Simulation summary

At the r²SCAN level, a (100) slab of CaBe2Ge2-type ThCo2P2 (4.0 Å film) (remark: doubtful: the gap is so narrow that the bands may be crossed or inverted) shows a calculated smallest direct gap of 0.239 eV.

At the HSE06 level, hexagonal BaCuSb (#194) shows a calculated smallest direct gap of 0.647 eV.

In the lab, bulk ZnTe (F-43m) shows a band gap of 2.3 eV (bulk). According to r²SCAN, the (010) surface of ZnTe (Pmmn) (6.6 Å film) has a calculated smallest direct gap of 2.222 eV.

At the LDA level, a sheet of HfZrPtSe6 (Cm) (2 layers) shows a calculated smallest direct gap of 0.532 eV.

At the LAK level, a sheet of MgS2C2O6F6 (R-3) (2 layers) shows a calculated smallest direct gap of 7.757 eV.

Experiment gives MgZnO2 (alloy, P63mc) a band gap of 4.5 eV (film). According to SCAN, orthorhombic MgZnO2 (#26) has a calculated smallest direct gap of 2.582 eV.

At the GW (G0W0 from PBEsol) level, rhombohedral Ge2O3 (#148) shows a calculated smallest direct gap of 4.951 eV.

According to r2SCAN+rVV10, a sheet of CoSeBr (C2/m) (4 layers) has a calculated smallest direct gap of 1.058 eV.

According to HSE06, rhombohedral InSnBr3 (#148) has a calculated smallest direct gap of 2.642 eV and an orientationally averaged effective hole mass (harmonic average) of 0.546 m_0.

According to LDA, a (010) slab of orthorhombic Cd2HgO3 (#44) (16.2 Å film) (remark: doubtful: the gap is so narrow that the bands may be crossed or inverted) has a calculated smallest direct gap of 0.050 eV.

As measured, bulk PbVO3Cl (Pnma) has a band gap of 2.25 eV (powder, diffuse reflectance). At the HSE06 level, a (001) slab of orthorhombic PbVO3Cl (#62) (7.1 Å film) shows a calculated smallest direct gap of 3.788 eV.

At the BLYP level, a (100) slab of orthorhombic Cu2GeSSe2 (#36) (5.8 Å film) shows a calculated smallest direct gap of 1.103 eV.

According to HSE06, the (110) surface of LiBaGaP2 (C2/m) (7.6 Å film) has a calculated smallest direct gap of 1.783 eV.

According to HISS, orthorhombic Cd4HgS4Te (#44) has a calculated smallest direct gap of 1.439 eV.

Measurements on CaF2 (Fm-3m) find a smallest direct gap of 12.1 eV (far-UV reflectance). At the HISS level, cubic CaF2 (#225) shows a calculated smallest direct gap of 10.79 eV.

At the HSE06 level, a (101) slab of tetragonal Zr2BiO2 (#139) (7.1 Å film) shows a calculated smallest direct gap of 0.947 eV.